monoclinic AsGa3InSb3 (space group Cm)
functional: TPSS
N(E) within ~0.2 eV of EF: 0.404 states/eV per atom

tetragonal CoCu2O2S2Sr2 (space group I4/mmm)
functional: optB88-vdW
N(E) within ~0.2 eV of EF: 0.445 states/eV per atom
spin polarization near EF: -66.98 %
largest on-site spin moment: 1.633 μB
lab value: ordered moment 3.81 μB (for Co, powder neutron diffraction)

tetragonal AuInPt2 (space group P4/mmm)
functional: r2SCAN meta-GGA
N(E) within ~0.2 eV of EF: 0.175 states/eV per atom
average vF: 5.494 10⁵ m/s

rhombohedral NbTa4 (space group R-3m)
functional: WC
N(E) within ~0.2 eV of EF: 1.341 states/eV per atom

orthorhombic Al4Ni2TaTi (space group Pmm2), -3% axial strain along [001] at fixed cross-section
functional: HSE06 hybrid DFT
N(E) within ~0.2 eV of EF: 0.344 states/eV per atom
E(ε) − E(0): 10.71 meV atom⁻¹
axial stress under uniaxial loading (tensile positive): -8.459 GPa

Ti3Ga2 (space group R-3m)
functional: WC
N(E) within ~0.2 eV of EF: 0.825 states/eV per atom
spin polarization near EF: -14.72 %
largest on-site spin moment: 0.479 μB

orthorhombic Cu2NiRh (space group Pmm2)
functional: DFT-LDA
N(E) within ~0.2 eV of EF: 1.300 states/eV per atom
average vF: 2.138 10⁵ m/s
largest on-site spin moment: 0.000 μB

orthorhombic Sb2Zn (space group Immm)
functional: r2SCAN meta-GGA
N(E) within ~0.2 eV of EF: 0.509 states/eV per atom

trigonal Cr6N (space group P-31m)
functional: HSE06 hybrid DFT
N(E) within ~0.2 eV of EF: 0.580 states/eV per atom

orthorhombic VW3 (space group Cmmm)
functional: r2SCAN+rVV10
N(E) within ~0.2 eV of EF: 0.459 states/eV per atom
average vF: 6.152 10⁵ m/s

cubic SiZn4 (space group Im-3m), fixed Au4Si cell
functional: r2SCAN meta-GGA
N(E) within ~0.2 eV of EF: 0.310 states/eV per atom

tetragonal Ag2CaCu4 (space group I4/mmm)
functional: r2SCAN-L
N(E) within ~0.2 eV of EF: 0.340 states/eV per atom

CaCdYZn (space group P4mm)
functional: LAK
N(E) within ~0.2 eV of EF: 0.607 states/eV per atom
average vF: 5.039 10⁵ m/s

L12 Pd3V
functional: WC
remark: not the ground state
N(E) within ~0.2 eV of EF: 1.201 states/eV per atom
average vF: 2.189 10⁵ m/s
spin polarization near EF: 88.19 %
largest on-site spin moment: 1.306 μB

cubic AlGa2 (space group Fd-3m)
functional: r2SCAN meta-GGA
N(E) within ~0.2 eV of EF: 0.370 states/eV per atom

orthorhombic CoMnNiPt (space group Pmmm), ε_biax = +0.75% in the (001) plane
functional: WC
N(E) within ~0.2 eV of EF: 1.242 states/eV per atom
average vF: 2.661 10⁵ m/s
spin polarization near EF: -17.22 %
largest on-site spin moment: 3.278 μB

cubic InLa2Si (space group Fm-3m), fixed La2InGa cell
functional: DFT (PBEsol)
N(E) within ~0.2 eV of EF: 0.879 states/eV per atom
average vF: 3.831 10⁵ m/s
orientationally averaged unscreened plasma frequency: 4.123 eV
direction-averaged resistivity scaling figure of merit (ρ0λ): 15.63 10⁻¹⁶ Ω m²

Sr3InO (space group Pm-3m)
functional: v2-sregTM
N(E) within ~0.2 eV of EF: 0.926 states/eV per atom

Hf2AgNi (space group Amm2)
functional: HSE12s
N(E) within ~0.2 eV of EF: 0.831 states/eV per atom
average vF: 2.749 10⁵ m/s

CrAgTe4 (space group P2/m)
functional: PBEsol+SOC
remark: not the ground state
N(E) within ~0.2 eV of EF: 0.408 states/eV per atom
largest on-site spin moment: 2.889 μB
max. abs. orbital moment on a single atom: 0.002 μB

CoAu2CuSn2 (space group Immm), -0.75% uniaxial strain along [100]
functional: HSE06 hybrid DFT
remark: not the ground state
N(E) within ~0.2 eV of EF: 0.307 states/eV per atom
spin polarization near EF: -15.17 %
largest on-site spin moment: 2.043 μB

tetragonal B2NbW2 (space group P4/mbm)
functional: r2SCAN meta-GGA
N(E) within ~0.2 eV of EF: 0.468 states/eV per atom

rhombohedral AsTeY2 (space group R3m)
functional: HSE06 hybrid DFT
N(E) within ~0.2 eV of EF: 0.445 states/eV per atom
average vF: 4.439 10⁵ m/s

tetragonal HfMo2TaW4 (space group P-4m2)
functional: r2SCAN meta-GGA
N(E) within ~0.2 eV of EF: 0.555 states/eV per atom

hexagonal Al2RhTi (space group P-6m2), fixed TiAgAl2 cell
functional: BEEF-vdW
N(E) within ~0.2 eV of EF: 0.934 states/eV per atom
average vF: 2.808 10⁵ m/s

cubic LaPdYZn (space group F-43m)
functional: HSE06 hybrid DFT
N(E) within ~0.2 eV of EF: 0.464 states/eV per atom
average vF: 5.121 10⁵ m/s
isotropic shear modulus μ (Hill approximation): 19.27 GPa
isotropic Young's modulus in the Voigt–Reuss–Hill (VRH) scheme: 52.74 GPa
elastic stiffness coefficient c11: 102.3 GPa
elastic stiffness coefficient c12: 48.86 GPa

tetragonal AgHfPtZn (space group I-4m2)
functional: WC
N(E) within ~0.2 eV of EF: 0.536 states/eV per atom
average vF: 5.138 10⁵ m/s

CoCu2In2 (space group P3m1), at 16 GPa
functional: HSE06 hybrid DFT
N(E) within ~0.2 eV of EF: 0.221 states/eV per atom
spin polarization near EF: -5.92 %
largest on-site spin moment: 1.792 μB

Y3NiLi2Al3 (space group P-62m), on the lattice of Y3NiZn2Al3
functional: r2SCAN+rVV10
remark: doubtful: a missing or small moment may come from starting with too little spin, or none
N(E) within ~0.2 eV of EF: 0.871 states/eV per atom

LaYAuZn (space group F-43m)
functional: AM05
N(E) within ~0.2 eV of EF: 0.868 states/eV per atom
average vF: 4.000 10⁵ m/s

tetragonal CrTa3 (space group P4/mmm)
functional: DFT (PBEsol)
N(E) within ~0.2 eV of EF: 1.266 states/eV per atom
average vF: 4.695 10⁵ m/s
isotropic shear modulus μ (Hill approximation): 60.13 GPa
isotropic Young's modulus in the Voigt–Reuss–Hill (VRH) scheme: 165.1 GPa
elastic stiffness coefficient c11: 287.2 GPa
elastic stiffness coefficient c12: 192.3 GPa

Nb3Te2 (space group I4/mmm), +2% biaxial strain in the (001) plane, other dimensions held
functional: rVV10
N(E) within ~0.2 eV of EF: 0.589 states/eV per atom
average in-plane stress (σxx + σyy)/2 (tensile > 0): 4.628 GPa